Computed values

With HSE06, we obtain for WMo3SSe7 (Pm) a calculated largest spacing between adjacent energy levels near the Fermi level of 1.433 eV and a calculated electronic gap between occupied and empty levels of 1.433 eV.

With r2SCAN, we obtain for MgLa2Pt2Al3 (Cm) a minimum distance between any two atoms of 2.531 Å.

With r²SCAN+SOC, we obtain for ZrPtGe (Pnma) a mean atomic volume of 17.1 Å3/atom. When it is measured, the volume is 16.91 Å³/atom (295 K, diffraction).

With PBEsol, we obtain for an In dopant on a Zr site (In_Zr) in orthorhombic SrZrO3 (Pnma) (1/8 substitution) a total spin moment m_s of the cell of 1 Bohr magnetons and a highest spin magnetic moment among all atomic sites of 0.104 Bohr magnetons.

Calculations on a Rb dopant on a Cs site (Rb_Cs) in Cs2MoCl4Br2 (I4/mmm) (1/8 substitution) with r²SCAN+D3(BJ)-ATM yield a calculated largest spacing between adjacent energy levels near the Fermi level of 0.534 eV and a calculated electronic gap between occupied and empty levels of 0.157 eV.

Calculations on a Mo dopant on a Co site (Mo_Co) in HfCo2 (Fd-3m) (1/16 substitution) with LDA (remark: doubtful: it includes the strain energy of another functional's geometry) yield a substitution energy E_sub of 0.71 eV.

Calculations on TiSn2 (Fddd) with HSE06 yield a density of states N(E) averaged over approximately E_F ± 0.4 eV of 0.471 states/eV per atom.

Calculations on Mn4Co5Ni (P4/mmm) with PBEsol yield a bulk elastic modulus of 184 GPa.

With PET-OMat-S (machine-learned potential), we obtain for the (010) surface of Ba3In4Ge2 (C2/m) (9.5 Å film) a surface formation energy of 0.53 J m⁻².

Calculations on a slab model of the (110) surface of PdCuZnAl (roughly 11 Å in thickness, outermost Al sites occupied by Sn) with HSE06 yield a calculated E_g of 0.00 eV.

Calculations on a Ge dopant on an O site (Ge_O) (next to 4 Ca) in cubic pyrochlore Ca2Ta2O7 (1/28 substitution) with r2SCAN yield a total spin moment m_s of the cell of 2 Bohr magnetons and a highest spin magnetic moment among all atomic sites of 0.817 Bohr magnetons.

Calculations on Hf2WGa3 (R-3m) with MACE-MPA-0 (machine-learned potential) yield a bulk elastic modulus of 185 GPa.